Simulation summary

Compound; Space group; Case; Method; Result; experiment
monoclinic Cd1 Mg3 S3 Te3 Zn2; Pm, no. 6; -; DFT (PBEsol); effective mass of electrons 0.15 m₀; -
orthorhombic Al1 Ca5 Ga2; Fmmm, no. 69; point defect In(Ga), 1 out of 8; r2SCAN meta-GGA; DOS near E_F (about ±0.4 eV) 0.748 states/eV per atom; -
SrI4; P-1; neutral I vacancy (next to 1 I and 3 Sr), 30-atom cell, I-rich; r2SCAN meta-GGA; formation energy E_f 1.83 eV; -
monoclinic In2 O3; C2/m, no. 12; -; SevenNet-0 (machine-learned potential); ΔH_f -1.55 eV/atom; In2 O3 (Ia-3): formation enthalpy = -925.8 kJ/mol (298 K, Kubaschewski thermochemical tables)